Formula  Space group  Case  Method  Remark  Result  observed
Ta-Cr-Ir compound TaCrIr6  P4/mmm, no. 123  -  SevenNet-l3i5 (machine-learned potential)  -  Voigt–Reuss–Hill shear modulus 142.1 GPa; VRH Young's modulus 371.9 GPa; elastic constant C11 538.2 GPa; elastic constant C12 178.1 GPa; elastic constant C13 250.9 GPa; elastic constant C33 474.3 GPa  -
Ti-Co-Al compound Ti2Co3Al3  P4mm, no. 99  -  MACE-MPA-0 (machine-learned potential)  -  Voigt–Reuss–Hill shear modulus 68.38 GPa; VRH Young's modulus 176.2 GPa; elastic constant C11 203.2 GPa; elastic constant C12 107.2 GPa; elastic constant C13 110.4 GPa; elastic constant C33 186.8 GPa  -
Ti5NbC3 (titanium niobium carbide)  P31m, no. 157  -  PET-OMAD-S (machine-learned potential)  -  Voigt–Reuss–Hill shear modulus 68.15 GPa; VRH Young's modulus 176.4 GPa; elastic constant C11 326.8 GPa; elastic constant C12 71.14 GPa; elastic constant C13 55.86 GPa; elastic constant C33 272.7 GPa  -
In4Bi  P-3m1  -  MACE-MPA-0 (machine-learned potential)  -  Voigt–Reuss–Hill shear modulus 3.74 GPa; VRH Young's modulus 10.80 GPa; elastic constant C11 39.44 GPa; elastic constant C12 31.95 GPa; elastic constant C13 25.85 GPa; elastic constant C33 41.83 GPa  -
Sr-Au-Pd-Ga compound Sr2AuPd3Ga4  P-4m2, no. 115  -  PET-OMat-S (machine-learned potential)  -  Voigt–Reuss–Hill shear modulus 15.29 GPa; VRH Young's modulus 42.86 GPa; elastic constant C11 106.7 GPa; elastic constant C12 37.52 GPa; elastic constant C13 69.57 GPa; elastic constant C33 93.53 GPa  -
ScHf3C2Te2  P-3m1  P-3m1 order with 17% unlike pairs  PET-MAD-S 1.6 (machine-learned potential)  -  Voigt–Reuss–Hill shear modulus 99.13 GPa; VRH Young's modulus 236.6 GPa; max. Γ phonon freq. (computed cell) 540.2 cm-1; energy relative to the ordered P3m1 structure 0.493 meV atom⁻¹; Poisson's ratio (Voigt–Reuss–Hill average) 0.194; polycrystalline P-wave velocity 5.069 km/s  -
nickel monoaluminide  R-3m, no. 166  -  EAM (force field)  -  Voigt–Reuss–Hill shear modulus 60.95 GPa; VRH Young's modulus 161.1 GPa; elastic constant C11 255.8 GPa; elastic constant C12 107.6 GPa; elastic constant C13 87.97 GPa; elastic constant C33 275.3 GPa  NiAl (Pm-3m): shear modulus = 71.5 GPa (polycrystal, 295 K); NiAl (Pm-3m): Young's modulus = 188 GPa (polycrystal, 298 K)
Ni-Ag-Pt compound Ni2AgPt4  Imm2, no. 44  -  EAM (force field)  -  Voigt–Reuss–Hill shear modulus 61.04 GPa; VRH Young's modulus 167.6 GPa; Poisson's ratio (Voigt–Reuss–Hill average) 0.373; polycrystalline P-wave velocity 4.190 km/s; shear sound speed (polycrystalline) 1.885 km/s; θ_D from the mean sound velocity 263.4 K  -
ClSe2  C2/m, no. 12  -  vdW-DF3-opt1  -  Voigt–Reuss–Hill shear modulus 12.72 GPa; VRH Young's modulus 32.77 GPa; Poisson's ratio (Voigt–Reuss–Hill average) 0.288  -
V2Co3NiSi6 (vanadium cobalt nickel silicide)  R3m, no. 160  -  MACE-MPA-0 (machine-learned potential)  -  Voigt–Reuss–Hill shear modulus 57.72 GPa; VRH Young's modulus 154.0 GPa; elastic constant C11 234.1 GPa; elastic constant C12 120.8 GPa; elastic constant C13 105.0 GPa; elastic constant C33 264.9 GPa  -
Ta-Fe compound Ta5Fe  Cmmm, no. 65  -  MACE-MPA-0 (machine-learned potential)  -  Voigt–Reuss–Hill shear modulus 63.03 GPa; VRH Young's modulus 172.7 GPa; Poisson's ratio (Voigt–Reuss–Hill average) 0.370; polycrystalline P-wave velocity 4.408 km/s; shear sound speed (polycrystalline) 2.003 km/s; θ_D from the mean sound velocity 261.9 K  -
Fe3SSe3  R-3m, no. 166  -  SevenNet-0 (machine-learned potential)  -  Voigt–Reuss–Hill shear modulus 27.23 GPa; VRH Young's modulus 65.62 GPa; elastic constant C11 80.57 GPa; elastic constant C12 23.85 GPa; elastic constant C13 19.71 GPa; elastic constant C33 53.26 GPa  -
K2InH5 (potassium indium hydride)  P4/mmm, no. 123  -  vdW-DF3-opt1  -  Voigt–Reuss–Hill shear modulus 11.13 GPa; VRH Young's modulus 27.88 GPa; elastic constant C11 36.18 GPa; elastic constant C12 1.17 GPa; elastic constant C13 10.17 GPa  -
Ni-Cu compound Ni2Cu3  Immm, no. 71  -  EAM (force field)  -  Voigt–Reuss–Hill shear modulus 68.12 GPa; VRH Young's modulus 174.2 GPa; Poisson's ratio (Voigt–Reuss–Hill average) 0.279; polycrystalline P-wave velocity 4.987 km/s; shear sound speed (polycrystalline) 2.762 km/s; θ_D from the mean sound velocity 406.4 K  -
Pt5Al6  Immm  -  MACE-MPA-0 (machine-learned potential)  -  Voigt–Reuss–Hill shear modulus 46.73 GPa; VRH Young's modulus 128.2 GPa; Poisson's ratio (Voigt–Reuss–Hill average) 0.371; polycrystalline P-wave velocity 4.509 km/s; shear sound speed (polycrystalline) 2.040 km/s; θ_D from the mean sound velocity 275.9 K  -
Hf3VNi4  P4/mmm  -  MACE-MPA-0 (machine-learned potential)  -  Voigt–Reuss–Hill shear modulus 38.03 GPa; VRH Young's modulus 104.7 GPa; elastic constant C11 175.6 GPa; elastic constant C12 122.4 GPa; elastic constant C13 125.1 GPa; elastic constant C33 179.2 GPa  -
Ru-Ir-Co compound Ru3Ir2Co7  P3m1, no. 156  -  PET-OMat-S (machine-learned potential)  -  Voigt–Reuss–Hill shear modulus 118.7 GPa; VRH Young's modulus 299.8 GPa; elastic constant C11 392.5 GPa; elastic constant C12 132.0 GPa; elastic constant C13 114.9 GPa; elastic constant C33 385.5 GPa  -
NbCoSi (niobium cobalt silicide)  R-3m, no. 166  -  SevenNet-l3i5 (machine-learned potential)  -  Voigt–Reuss–Hill shear modulus 44.91 GPa; VRH Young's modulus 122.6 GPa; elastic constant C11 227.2 GPa; elastic constant C12 148.6 GPa; elastic constant C13 120.6 GPa; elastic constant C33 164.9 GPa  -
Pt-Ni-Cu compound Pt2NiCu9  Cmmm, no. 65  -  PET-OMat-S (machine-learned potential)  -  Voigt–Reuss–Hill shear modulus 56.00 GPa; VRH Young's modulus 150.6 GPa; Poisson's ratio (Voigt–Reuss–Hill average) 0.344; polycrystalline P-wave velocity 4.556 km/s; shear sound speed (polycrystalline) 2.219 km/s; θ_D from the mean sound velocity 320.5 K  -
CsY2H7 (cesium yttrium hydride)  Cmmm, no. 65  -  SevenNet-l3i5 (machine-learned potential)  -  Voigt–Reuss–Hill shear modulus 10.86 GPa; VRH Young's modulus 29.21 GPa; Poisson's ratio (Voigt–Reuss–Hill average) 0.345; polycrystalline P-wave velocity 3.812 km/s; shear sound speed (polycrystalline) 1.856 km/s; θ_D from the mean sound velocity 242.7 K  -
cadmium gallate  R3m, no. 160  -  DFT-PBEsol  -  Voigt–Reuss–Hill shear modulus 52.40 GPa; VRH Young's modulus 142.4 GPa; elastic constant C11 254.2 GPa; elastic constant C12 128.6 GPa; elastic constant C13 116.7 GPa  -
NiPdSi  P4/nmm  -  SevenNet-0 (machine-learned potential)  -  Voigt–Reuss–Hill shear modulus 33.72 GPa; VRH Young's modulus 95.47 GPa; elastic constant C11 214.4 GPa; elastic constant C12 166.2 GPa; elastic constant C13 164.5 GPa; elastic constant C33 301.9 GPa  -
AgCS3  R-3c, no. 167  -  MACE-MPA-0 (machine-learned potential)  doubtful: it relaxed to a cell whose proportions differ from the given one's by over 8%  Voigt–Reuss–Hill shear modulus 7.92 GPa; VRH Young's modulus 22.43 GPa; elastic constant C11 63.37 GPa; elastic constant C12 46.02 GPa; elastic constant C13 34.64 GPa; elastic constant C33 50.23 GPa  -
Sn2Si6C7Ge  R3m  -  PET-OMAD-S (machine-learned potential)  -  Voigt–Reuss–Hill shear modulus 97.33 GPa; VRH Young's modulus 243.3 GPa; elastic constant C11 292.1 GPa; elastic constant C12 88.52 GPa; elastic constant C13 87.80 GPa; elastic constant C33 349.2 GPa  -
Pd-Ag compound Pd7Ag4  C2/m, no. 12  -  SevenNet-l3i5 (machine-learned potential)  -  Voigt–Reuss–Hill shear modulus 42.09 GPa; VRH Young's modulus 114.6 GPa; Poisson's ratio (Voigt–Reuss–Hill average) 0.362; polycrystalline P-wave velocity 4.210 km/s; shear sound speed (polycrystalline) 1.959 km/s; θ_D from the mean sound velocity 259.6 K  -
Fe-Pd-Pt compound Fe2Pd8Pt  C2/m, no. 12  -  MACE-MPA-0 (machine-learned potential)  -  Voigt–Reuss–Hill shear modulus 62.15 GPa; VRH Young's modulus 166.3 GPa; Poisson's ratio (Voigt–Reuss–Hill average) 0.338; polycrystalline P-wave velocity 4.656 km/s; shear sound speed (polycrystalline) 2.304 km/s; θ_D from the mean sound velocity 312.7 K  -
tritin tetroxide  Pbam, no. 55  -  DFT-r2SCAN  -  Voigt–Reuss–Hill shear modulus 20.51 GPa; VRH Young's modulus 53.62 GPa; Poisson's ratio (Voigt–Reuss–Hill average) 0.307; polycrystalline P-wave velocity 3.483 km/s; shear sound speed (polycrystalline) 1.836 km/s  -
rutile SnO2  P42/mnm  -  SG4  -  Voigt–Reuss–Hill shear modulus 87.45 GPa; VRH Young's modulus 227.3 GPa; total energy with respect to the Pbca structure -55.34 meV atom⁻¹; Poisson's ratio (Voigt–Reuss–Hill average) 0.300; polycrystalline P-wave velocity 6.691 km/s  shear modulus = 101.8 GPa (single crystal, average of measured elastic constants), Young's modulus = 263 GPa (298 K), Poisson's ratio = 0.29 (298 K), longitudinal speed of sound = 6.95 km/s (cassiterite, mean value for mineral)
SrAuAs (strontium gold arsenide)  P6_3/mmc, no. 194  -  DFT-PBEsol  -  Voigt–Reuss–Hill shear modulus 37.14 GPa; VRH Young's modulus 93.43 GPa; elastic constant C11 154.4 GPa; elastic constant C12 64.64 GPa; elastic constant C13 27.80 GPa; elastic constant C33 77.99 GPa  -
KRb3Li4Te4 (potassium rubidium lithium telluride)  P-1, no. 2  -  PET-OMat-S+D3(BJ) (machine-learned potential)  -  Voigt–Reuss–Hill shear modulus 12.31 GPa; VRH Young's modulus 30.95 GPa; max. Γ phonon freq. (computed cell) 329.8 cm-1; energy relative to the ordered I4mm structure -0.309 meV atom⁻¹; Poisson's ratio (Voigt–Reuss–Hill average) 0.257; polycrystalline P-wave velocity 3.142 km/s  -
Ba2CdMg4Ni2Zn  P4mm, no. 99  -  PET-OMat-S (machine-learned potential)  -  Voigt–Reuss–Hill shear modulus 14.64 GPa; VRH Young's modulus 38.79 GPa; elastic constant C11 50.08 GPa; elastic constant C12 28.01 GPa; elastic constant C13 30.30 GPa; elastic constant C33 55.23 GPa  -
Hf-Ti-Fe compound Hf2Ti3Fe  R-3m, no. 166  -  MACE-MPA-0 (machine-learned potential)  -  Voigt–Reuss–Hill shear modulus 51.12 GPa; VRH Young's modulus 136.4 GPa; elastic constant C11 200.2 GPa; elastic constant C12 84.73 GPa; elastic constant C13 114.5 GPa; elastic constant C33 216.7 GPa  -